Nb2AlB6 (P6/mmm) was studied in PBEsol, where its elastic shear modulus equals 160 GPa and its E equals 395 GPa. Within r2SCAN+rVV10, orthorhombic Cd₄Te₃Se (#25) is found to have a calculated density of 5.74 g cm⁻³, a formation energy with respect to competing phases of 8 meV/atom and a cohesive energy (E_coh) of 2.49 eV atom⁻¹. Within r2SCAN, A15 V3Pd (Pm-3n) is found to have a volume per atom of 13.8 Å³ per atom. Measurements on it find a volume of 14.07 Å³/atom (diffraction). Within r2SCAN, hexagonal TbPt₂In (#194) is found to have a volume per atom of 20.2 Å³ per atom. orthorhombic Ca₃AuN (#62) was studied in r2SCAN, where its elastic shear modulus equals 29 GPa and its E equals 75 GPa. monoclinic BaPt₂In₃ (#12) was studied in r2SCAN, where its volume per atom equals 24.0 Å³ per atom. Interstitial hydrogen (Hᵢ) in monoclinic Lu₂Zr₂O₇ (#12) was studied in r2SCAN, against HSE06's band edges, where its donor level below the CBM equals 2.05 eV, its energy of the defect's acceptor level (E_VBM = 0) equals 3.77 eV, its deepest defect transition level, from the nearer of the VBM and CBM equals 2.05 eV and its E_f(H_i⁺) at the VBM referenced to H₂(g) equals -2.30 eV. Within PBEsol, interstitial phosphorus (Pᵢ) in monoclinic Ni₅B₂ (#15) (remark: with one B atom pushed out of its site) is found to have a binding energy of a single interstitial P atom of 0.34 eV and an effective volume of one added phosphorus atom of 13.2 Å3.